CoNiLu2O6 (#14) was studied in HSE06, where its atomic volume equals 10 Å^3/atom.
Within PBE, GaCo3Fe4 (#166) is found to have an atomic volume of 12 Å^3/atom.
In4NiLa (#63) was studied in PBE, where its atomic volume equals 24 Å^3/atom. Measurements on it find a volume of 22.78 Å³/atom (diffraction).
Within HSEsol, KNa2Zn3Sb3 (R32) is found to have an atomic volume of 28 Å^3/atom.